Computed values

Crystal  Symmetry  System  Functional  Remark  Result  measured
Rb<sub>2</sub>MnI<sub>5</sub>Br  I4mm, No. 107  -  SevenNet-l3i5 (machine-learned potential)  without LO-TO splitting  top zone-centre optical mode 223 cm-1  -
BiNbO4  I41/a  -  AM05  -  computed lowest direct bandgap 2.873 eV  BiNbO4 (P-1): band gap = 3.36 eV (powder, diffuse reflectance)
Li<sub>3</sub>UO<sub>4</sub>  I4/mmm, No. 139  -  PET-OMat-S (machine-learned potential)  -  lowest ω<sub>opt</sub>(Γ) (< 0 if imaginary) 111.0 cm-1  -
Zr<sub>3</sub>Mo<sub>3</sub>N<sub>4</sub>  R32, No. 155  -  optB88-vdW  -  V/N 12.8 Å^3/atom  -
VPtS<sub>3</sub>Te  P3m1, No. 156  -  rVV10  -  elastic tensor component C<sub>13</sub> 19.28 GPa; elastic tensor component C<sub>33</sub> 40.52 GPa; elastic tensor component C<sub>44</sub> 10.41 GPa; highest spin magnetic moment among all atomic sites 1.177 μ_B; polycrystalline Poisson's ratio ν (Hill average) 0.301  -
BaSrAg<sub>4</sub>Ge<sub>2</sub>Si<sub>2</sub>  Amm2, No. 38  -  SevenNet-l3i5 (machine-learned potential)  -  V/N 22.3 Å^3/atom  -
Sr2BiF2  I4/mmm  -  HSE06  -  enthalpy of formation -2.81 eV per atom  -
Ti3MoSi2  Cmmm  -  mBEEF  doubtful: it includes the strain energy of another functional's geometry  enthalpy of formation -0.52 eV per atom  -
CV<sub>2</sub>  P-3m1, No. 164  [0001]–[1-100] shear strain: +3.6%  LDA  -  electronic density of states near the Fermi level (within about 0.2 eV) 0.537 states/eV per atom; average band velocity magnitude at E<sub>F</sub> 2.554 10⁵ m/s; E<sub>strained</sub> − E<sub>unstrained</sub> -0.956 meV/atom; shear component of the stress tensor -0.663 GPa  -
Hf2Se4BrCl3  P1  -  HSE06+D3(BJ)  -  enthalpy of formation -1.44 eV per atom  -
tin niobate  C2/c, No. 15  -4.5% biaxial strain in (001), no Poisson relaxation  PBEsol  -  E<sub>strained</sub> − E<sub>unstrained</sub> 49.90 meV/atom; average in-plane stress (tensile positive) -15.32 GPa  -
La<sub>2</sub>ZnCd  Pmm2, No. 25  -  HSE06  -  electronic density of states near the Fermi level (within about 0.2 eV) 0.998 states/eV per atom; average band velocity magnitude at E<sub>F</sub> 3.331 10⁵ m/s  -
Al2SiTe  I-42d  -  LDA  -  directional harmonic mean hole mass ⟨1/m<sub>h</sub>*⟩⁻¹ 0.245 m_e; Hill-averaged shear modulus G<sub>H</sub> 30.26 GPa; polycrystalline Young's modulus (Hill) 77.60 GPa; elastic tensor component C<sub>11</sub> 86.25 GPa; elastic tensor component C<sub>12</sub> 45.90 GPa  -
KCaBN2  I-4m2  -  PBEsol  -  static ε<sub>r</sub> 13.9  -
ZrIr2Ga  P4/mmm  -  HSE06  -  lowest ω<sub>opt</sub>(Γ) (< 0 if imaginary) 109.2 cm-1  -
MgZn<sub>4</sub>SeTe<sub>4</sub>  Imm2, No. 44  uniaxial [001] strain of +2.4%  M06-SX  -  computed lowest direct bandgap 2.289 eV  -
SnPbGe<sub>2</sub>  Pmc2<sub>1</sub>, No. 26  +1.6% biaxial strain parallel to (001)  PET-OMAD-S (machine-learned potential)  without LO-TO splitting  top zone-centre optical mode 208 cm-1  -
Cr3Si-type Ta<sub>3</sub>Pt  -  -  HISS+SOC  -  V/N 17.1 Å^3/atom  -
α-cristobalite germanium dioxide  P4<sub>1</sub>2<sub>1</sub>2, No. 92  +1% biaxial strain parallel to (110)  r2SCAN  -  static ε<sub>r</sub> 5.3  unstrained GeO2 (phase not stated): static permittivity = 7.44 (in the basal plane, 298 K, infrared)
Ba<sub>2</sub>CdB<sub>2</sub>O<sub>6</sub>  C2/m, No. 12  -  HSE06  -  computed lowest direct bandgap 5.047 eV  -
Sn<sub>3</sub>Si<sub>3</sub>N<sub>8</sub>  R-3m, No. 166  -  r2SCAN  -  directional harmonic mean hole mass ⟨1/m<sub>h</sub>*⟩⁻¹ 1.085 m_e  -
alpha-cristobalite silica  P4<sub>1</sub>2<sub>1</sub>2, No. 92  -  Tersoff (force field)  -  V/N 15.3 Å^3/atom  volume = 14.27 Å³/atom (296 K, diffraction)
WTaC2  P-3m1  -  HSE06  -  computed energy band gap 0.00 eV  -
TaAlB  Cmcm, No. 63  -  r2SCAN  -  theoretical density 9.732 g cm⁻³; average nearest-neighbour interatomic distance 2.227 Å; unit cell dimension a 3.319 Å; b-axis lattice constant 14.58 Å; lattice constant c 3.085 Å; mean Ta-site bond distance (CN = 6) 2.417 Å  -